Computed values

| Crystal | Symmetry | Case | Method | Remark | Volume [A^3/atom] | experiment |
|---|---|---|---|---|---|---|
| Ba3In2As3P | C2, No. 5 | at 1 GPa | DFT (PBEsol) | - | 30.1 | - |
| YSeO3F | P21/m, No. 11 | -0.75% uniaxial strain along [100] | DFT (PBEsol) | - | 16.4 | - |
| BaSr2CaO4 | Cmmm, No. 65 | - | PBEsol+D3(BJ) | - | 16.4 | - |
| CrCo2 | P63/mmc, No. 194 | - | HSE06 hybrid DFT | - | 10.2 | - |
| Sn5S2Te3 | Cm | - | r2SCAN meta-GGA | - | 30.0 | - |
| K2PdH2 | I4/mmm | - | PET-OMat-S (machine-learned potential) | - | 21.3 | - |
| YRhAuAg | Pmmm, No. 47 | - | HSE06 hybrid DFT | - | 18.2 | - |
| La3N2S | C2/m, No. 12 | - | vdW-DF3-opt1 | - | 20.3 | - |
| Ni2CuAl | I4/mmm | -1% biaxial strain in the (001) plane | PET-OMat-S (machine-learned potential) | - | 11.5 | - |
| ZrNbSb | I4/mmm, No. 139 | - | r2SCAN+SOC | - | 21.2 | - |
| Hf2ZrCN2 | Fmmm, No. 69 | - | DFT (PBEsol) | - | 11.8 | - |
| ZnCdSn2P3As | P1, No. 1 | - | MACE-MPA-0 (machine-learned potential) | - | 25.4 | - |
| SrCaRh3Mg | R3m, No. 160 | - | PET-OMat-S (machine-learned potential) | - | 19.8 | - |
| CuAu2Zn | P4/mmm, No. 123 | - | AM05 | - | 14.7 | - |
| beta-As2Te3 | R-3m | +1.6% biaxial strain in the (0001) plane | BEEF-vdW | - | 30.2 | unstrained As2Te3 (C2/m): volume 28.47 Å³/atom (diffraction) |
| LiZrIrGe | F-43m | - | MS2 | - | 15.1 | - |
| CsRbSe | F-43m, No. 216 | - | HSE06 hybrid DFT | - | 47.3 | - |
| CO2 | R-3c, No. 167 | at 3 GPa | optB88-vdW | - | 11.7 | CO2 (Pa-3) at ambient pressure: volume 14.82 Å³/atom (150 K, diffraction) |
| Mg2ScCu | F-43m, No. 216 | - | DFT (PBEsol) | - | 18.2 | - |
| Pb2SnSeTe2 | C2, No. 5 | - | PET-OMAD-S (machine-learned potential) | - | 31.0 | - |
| AgTl4AlSe8 | P-42m, No. 111 | - | optB86b-vdW | - | 28.9 | - |
| HgInBiSe | R3m | - | DFT (PBEsol) | - | 33.6 | - |
| CsK2Cu3As2 | R-3m, No. 166 | at 2 GPa | DFT (PBEsol) | - | 23.5 | - |
| Li2HgGeS2Te2 | Fmm2, No. 42 | - | DFT (PBEsol) | - | 25.2 | - |
| ordered Mg0.5Zn0.5Lu | Fm-3m, No. 225 | - | DFT (PBEsol) | - | 22.2 | - |
| Hg2SiGeTe2 | Pm, No. 6 | - | rVV10 | - | 29.2 | - |
| Pt2TeSSe2 | C2/m, No. 12 | - | HSE06+D3(BJ) | doubtful: it relaxed to a cell whose proportions differ from the given one's by over 8% | 20.2 | - |
| Ca4SeSF4 | Cmmm, No. 65 | - | PET-MAD-S 1.6+D3(BJ) (machine-learned potential) | - | 16.9 | - |
| LaCuPb | P63mc, No. 186 | - | PET-OMAD-S (machine-learned potential) | - | 24.4 | - |
| ordered Ga0.4Al0.6N | R3m, No. 160 | - | PET-OMAD-S (machine-learned potential) | - | 10.8 | - |
| Sr2AuN | R-3m, No. 166 | - | PBEsol+D3(BJ) | - | 22.3 | Sr2AuN (Cmcm): volume 23.61 Å³/atom (diffraction) |
| Rb3AsO4 | P63, No. 173 | - | DFT (PBEsol) | - | 26.1 | - |